Simulation summary

| compound | symmetry | system | method | remark | result | lab value |
|---|---|---|---|---|---|---|
| NaNCO | R3m | at 12 GPa | LDA | - | volume 10 Å^3/atom | NaNCO (R3m) at ambient pressure: volume 13.93 Å³/atom (diffraction) |
| Cd₂Ag₃AsO₆ | C2/m | - | PBEsol | without LO-TO splitting | ω_max(Γ) 654 cm^-1 | - |
| Bi₂Ba₃N₇ | I4/mmm | - | MACE-MPA-0 (machine-learned potential) | - | G_Hill 25.40 GPa; polycrystalline Young's modulus (Hill) 67.94 GPa; C11 114.4 GPa; C12 46.78 GPa; C13 37.19 GPa; C33 159.6 GPa | - |
| Na₂SeO₄ | Cmcm | -0.75% uniaxial strain along [010] | LDA | - | average electron effective mass 0.52 m0 | - |
| InSbS₂ | R3m | +0.75% biaxial strain in the (0001) plane | rVV10 | - | volume 27 Å^3/atom | - |
| HgSn₂PbSe₄ | Imma | Imma order with 62% unlike pairs | TM | doubtful: it includes the strain energy of another functional's geometry | total-energy difference E − E(ordered P2/m) 1.175 meV/atom | - |
| TeBr₃ | Cm | - | r2SCAN+D3(BJ) | - | volume 34 Å^3/atom | - |
| SbBS | R-3m | - | r2SCAN+rVV10 | - | bulk modulus B 54 GPa | - |
| InNi₂Co₂U | Imm2 | - | MACE-MPA-0 (machine-learned potential) | - | G_Hill 25.39 GPa; polycrystalline Young's modulus (Hill) 72.08 GPa; isotropic Poisson ratio (VRH) 0.419; aggregate compressional wave velocity V_P 4.039 km/s; transverse elastic wave velocity in the polycrystal 1.504 km/s; Debye temperature derived from elastic moduli 208.4 K | - |
| gamma-SeO₂ | Pmc2₁ | -1% biaxial strain in the (001) plane | TASK | - | calculated band gap E_g 4.6 eV | - |
| SbSeCl | Pm | - | AFQMC | - | cohesion energy 2.652 eV atom⁻¹ | - |
| Au2In2Sb | P-3m1 | -1% biaxial strain in the (0001) plane | vdW-DF3-opt1 | - | volume 24 Å^3/atom | - |
| Al₂FeSc₆ | P-62m | - | MACE-MPA-0 (machine-learned potential) | - | volume 21 Å^3/atom | - |
| In5AsAlP7 | R3m | -2% biaxial strain in the (0001) plane | r2SCAN | - | out-of-plane strain ε_⊥ for the (0001) orientation 1.167 % | - |
| C₄H₆N₆Se₃ | C2/c | - | rVV10 | doubtful | average electron effective mass 6.37 m0 | - |
| GaAgSTe | Ima2 | at 4.5 GPa | TASK | - | average electron effective mass 0.28 m0 | - |
| Zn₅Ag | P-62m | - | r2SCAN | - | formation energy per atom 0.0 eV atom⁻¹ | - |
| ZnFe₂Mn | P4/mmm | - | HSE06 | - | largest on-site spin moment 4.100 μ_B | - |
| OsKOCl₄ | C2/m | +1.6% uniaxial strain along [010], other dimensions held | r2SCAN+D3(BJ) | - | density of states within about 0.2 eV of the Fermi energy 0.530 states/eV per atom; spin polarisation near the Fermi level -66.61 %; strain energy per atom 3.943 meV/atom; stress along the uniaxial loading direction (positive for tension) 3.557 GPa | - |
| Ni₅Cu₅Co₂ | C2/m | -0.75% biaxial strain in the (001) plane | HSE06 | - | net spin moment 0.7 μB/atom | - |
| TiNi7 | P-6m2 | - | HSE06 | doubtful | formation energy per atom -0.2 eV atom⁻¹ | - |
| Ni₃ZrGe₂Si₂ | Pm | +5.4% shear strain between [010] and [100] | r2SCAN | - | density of states within about 0.2 eV of the Fermi energy 0.365 states/eV per atom; strain energy per atom 7.792 meV/atom; shear stress component 3.210 GPa | - |
| FeCaRbCsH₆ | P3m1 | - | r2SCAN | - | formation energy per atom -0.3 eV atom⁻¹ | - |
| FeF3 | Pm-3m | spins up-down-up-down | PBEsol | - | net spin moment 0.0 μB/atom | - |
| TiS₂ | R-3m | at 1 GPa | r2SCAN+D3(BJ) | doubtful: the gap is so narrow that the bands may be crossed or inverted | calculated E_g^dir 0.608 eV | - |
| CuNCO | Cmcm | - | evGW0@r2SCAN | doubtful: the step to a band edge, which was taken from another method's bands, may not hold here | calculated E_g^dir 3.710 eV | - |
| Mg₆Ba₅ | P-6m2 | - | PBEsol | - | minimum optical phonon frequency ω_min at the Γ point (imaginary modes negative) 37.13 cm^-1 | - |
| AgCoCaSi₂ | I-4m2 | on the lattice of CaCoCuSi2 | SevenNet-0 (machine-learned potential) | - | G_Hill 40.14 GPa; polycrystalline Young's modulus (Hill) 111.8 GPa; C11 200.7 GPa; C12 150.0 GPa; C13 154.4 GPa; C33 258.7 GPa | - |
| La₂MgPbO₅ | Immm | on the lattice of BaMgLa2O5 | r2SCAN | - | direction-averaged hole mass m_h (harmonic mean) 0.969 m0 | - |
| Ti3N | P6322 | - | r2SCAN | - | lattice parameter along the a axis 5.143 Å; length of lattice vector c 4.832 Å; density ρ 4.730 g/cm3; average distance from each atom to its closest neighbor 2.071 Å | - |
| Nb3TeBr7 | P3m1 | - | r2SCAN+rVV10 | doubtful: it includes the strain energy of another functional's geometry | formation energy per atom -1.3 eV atom⁻¹ | - |
| bromoform (CHBr₃) | P6₃ | at 8 GPa | r2SCAN+D3(BJ) | - | average electron effective mass 0.68 m0 | - |